DFT results

## tetragonal hafnium(IV) oxide, +1.5% (001) biaxial strain
PET-OMAD-S (machine-learned potential) results
volume: 11.1 Å³/atom
measured: unstrained HfO2 (P21/c): volume = 11.53 Å³/atom (diffraction)

## Au2AsPO8 (#5)
PBE results
density: 5.432 g/cm³
mean distance to the nearest neighbour: 1.711 Å
lattice constant a: 7.862 Å
lattice constant b: 6.308 Å
β of the conventional cell: 98.42 °
mean distance from the P site to its 4 nearest neighbours: 1.566 Å

## BaSr2Hf3O9 (P-3m1)
MACE-MPA-0 (machine-learned potential) results
formation energy: -3.52 eV/atom

## rubidium cobalt tin oxide RbCoSn3O8 (#8)
PBE+U results
largest spin moment on one atom: 0.000 μB